DFT results

DFT (PBE) predicts that ordered ZnS₀.₂₅Se₀.₂₅Te₀.₅ (space group #8) has a bulk modulus of 51 GPa.
PBEsol+D3(BJ) gives the (100) surface of theta-Al2Cu (space group I4/mcm) (9.1 Å film) a work function of 4.1 eV.
Experimentally, bulk O4TaY (C2/c) has an optical gap of 5.0 eV (single crystal, absorption edge from Tauc plots of polarized transmittance). DFT-LDA gives a (010)-oriented surface of M'-O<sub>4</sub>TaY (space group P2/c, No. 13) (5.4 Å film) a calculated smallest direct gap of 4.558 eV.
DFT (PBE) gives ordered ZnSi₀.₅Ge₀.₅As₂ (space group #82) an electron effective mass of 0.03 electron masses.
SCAN gives CrGe2S3 (space group Immm) (remark: doubtful: it includes the strain energy of another functional's geometry) a formation energy of -0.4 eV per atom.
revPBE predicts that a film with its surfaces parallel to the (111) planes of Au (about 9 Å thick, with Mo for the outermost Au) has a work function of 4.9 eV.
WC predicts that In<sub>2</sub>LaO<sub>6</sub>Sc (space group R3, No. 146) (remark: doubtful: it includes the strain energy of another functional's geometry) has an energy of mixing from In3ScO6 and La3ScO6 in the R3 structure of -3.526 meV/atom.
PET-MAD-S 1.6 (machine-learned potential) predicts that C<sub>2</sub>SiZr (space group R3m, No. 160) has a lowest optical phonon at the zone centre (negative if imaginary) of 156.5 cm⁻¹.
DFT (PBEsol) gives the (001) surface of Y2Al3As2 (space group C2/m) (7.0 Å film) a work function of 3.5 eV.
DFT (PBE) gives a (001)-oriented surface of clinoenstatite-type GeMgO<sub>3</sub> (5.1 Å film) an electron affinity of 3.7 eV.
DFT (PBEsol) gives the (010) surface of InAlBi2 (space group Amm2) (6.0 Å film) a work function of 4.3 eV.
hybrid DFT (HSE06) gives a (11-20)-oriented surface of AsCd<sub>2</sub>Cl (space group P3m1, No. 156) (8.9 Å film) an ionization energy of 5.5 eV.
DFT (PBE) gives a (11-20)-oriented surface of AsGaInP (space group P3m1, No. 156) (8.1 Å film) (remark: doubtful: it includes the strain energy of another functional's geometry) a surface energy of 0.4 J/m².
DFT (r2SCAN) gives the (11-20) surface of CsLuS2 (space group R-3m) (4.0 Å film) an electron affinity of 1.8 eV.
hybrid DFT (HSE06) gives a (11-20)-oriented surface of α-Bi<sub>2</sub>Mg<sub>3</sub> (space group P-3m1, No. 164) (9.4 Å film) a calculated smallest direct gap of 0.465 eV.
PET-MAD-S 1.6 (machine-learned potential) predicts that Hg<sub>2</sub>SeTe<sub>2</sub>Zn (space group I-4m2, No. 119) has a bulk modulus of 44 GPa.